Computed values

## ReMoS2Te2 (Imm2), In-for-Mo substitution, sublattice concentration 1/4
DFT-r2SCAN results
lattice constant a: 7.012 Å
lattice constant b: 7.733 Å
lattice constant c: 10.50 Å
mean distance from the doped site to its 3 nearest neighbours: 2.648 Å
change in volume per atom: 6.460 %

## CuPt-ordered Ga2PAs (R3m)
DFT-PBE results
lattice constant a: 3.977 Å
lattice constant c: 19.50 Å

## Sn2Ge3 (Cm), As-for-Ge substitution (site 6 of 6), sublattice concentration 1/18
DFT-PBEsol results
lattice constant a: 14.17 Å
lattice constant b: 4.283 Å
lattice constant c: 10.44 Å
mean distance from the doped site to its 4 nearest neighbours: 2.605 Å
change in volume per atom: 0.890 %

## SiGe (P63mc)
DFT-PBEsol results
lattice constant a: 3.920 Å
lattice constant c: 12.88 Å

## alpha-germanium telluride
DFT-PBE results
lattice constant a: 4.218 Å
lattice constant c: 10.85 Å
density: 5.969 g/cm³
mean distance to the nearest neighbour: 2.847 Å
mean distance from Te to its 3 nearest neighbours: 2.847 Å
measured: a = 4.173, c = 10.691 Å (300 K, diffraction), density = 6.2 g/cm³ (approximate)

## SnMg2SiN4 (I-4), with +3% equibiaxial strain applied parallel to (001)
DFT-PBEsol results
lattice constant a: 4.852 Å
lattice constant c: 8.402 Å

## SnNaP (P63mc)
DFT-r2SCAN results
lattice constant a: 3.900 Å
lattice constant c: 11.62 Å
measured: a = 3.882, c = 11.68 Å (298 K, powder XRD)

## Zn2CaSb2 (P-3m1)
DFT-PBE results
lattice constant a: 4.491 Å
lattice constant c: 7.475 Å
density: 5.270 g/cm³
mean distance to the nearest neighbour: 2.821 Å
shortest distance between two atoms: 2.719 Å
measured: a = 4.434, c = 7.449 Å (trigonal CaAl2Si2 type, 173 K, single crystal x-ray diffraction)

## CrB-type niobium monoboride (Cmcm)
DFT-PBEsol results
lattice constant a: 3.277 Å
lattice constant b: 8.692 Å
lattice constant c: 3.152 Å
measured: a = 3.297, b = 8.722, c = 3.165 Å (on the paper's own axes)

## ZrGeO4 (F222), P substituting for O (5-fold site), under +1.5% of biaxial strain in the (110) plane (on the ordered crystal's own axes), 12.5% P
DFT (LDA) results
lattice constant a: 5.637 Å
lattice constant b: 5.429 Å
lattice constant c: 10.35 Å
mean distance from the doped site to its 5 nearest neighbours: 2.473 Å
change in volume per atom: 7.070 %

## TaVO5 (Pmn21)
DFT-PBEsol results
lattice constant a: 3.736 Å
lattice constant b: 3.896 Å
lattice constant c: 12.41 Å
density: 5.735 g/cm³
mean distance to the nearest neighbour: 1.793 Å
mean distance from V to its 2 nearest neighbours: 1.668 Å

## Zn2NCl (R3m)
PBE+D3(BJ) results
lattice constant a: 3.442 Å
lattice constant c: 19.32 Å
density: 4.527 g/cm³
mean distance to the nearest neighbour: 2.048 Å
mean spacing of the layers: 6.442 Å